Computed values

Os3Ir2Be3B in Amm2 was studied in r2SCAN, where its shear modulus G equals 164 GPa and its Young's modulus (Y) equals 417 GPa. Within r2SCAN+rVV10, Pd3Rb2Se4 in Fmmm, #69 is found to have a density ρ of 5.65 g/cm^3, a formation energy ΔE_cp relative to the most competing phases of -57 meV per atom and a cohesion energy of 3.68 eV per atom. Ni16Mg6Si7 in Fm-3m, #225 was studied in r2SCAN, where its formation energy equals -0.53 eV per atom. GaSrLiN2 in P2_1/c, #14 was studied in HSEsol, where its calculated band gap equals 3.21 eV. Be2Pt3La in P6/mmm, #191 was studied in r2SCAN, where its formation energy equals -1.02 eV per atom. Within r2SCAN, Be4PtMn in F-43m, #216 is found to have a V/N of 9.8 Å^3/atom. Within HSE06, Be5Zn2Se2I10 in P1, #1 is found to have a calculated band gap of 3.97 eV. Within HSE06, Cs2SeBr6 in Fm-3m, #225 is found to have a calculated band gap of 2.47 eV. Within r2SCAN, SnPd2Lu2 in P4/mbm, #127 is found to have a formation energy of -0.94 eV per atom. PbAs2O6 in P-31m, #162 was studied in HSE06, where its calculated minimum vertical gap between the valence and conduction bands equals 4.22 eV. Within r2SCAN+U, FeBa2TeO6 in I4/mmm, #139 is found to have a calculated band gap of 1.17 eV. Within r2SCAN, Li3AsSe4 in Pmn2_1, #31 is found to have a magnetization M of 0.00 Bohr magnetons per atom. BiBaKCl6 in P-31c, #163 was studied in HSE06, where its calculated minimum vertical gap between the valence and conduction bands equals 5.14 eV. Within r2SCAN, alpha-AgSbS2 in C2/c, #15 is found to have a V/N of 24.2 Å^3/atom. In experiments on AgSbS2 (C2/c), the volume is 23.17 Å³/atom (diffraction). Cs3NbO6 in C2, #5 was studied in r2SCAN, where its formation energy equals -1.86 eV per atom. Within HSE06, Cd3NaSeI5 in Cm, #8 is found to have a calculated minimum vertical gap between the valence and conduction bands of 2.53 eV, a density ρ of 4.10 g/cm^3 and a formation energy ΔE_cp relative to the most competing phases of 33 meV per atom.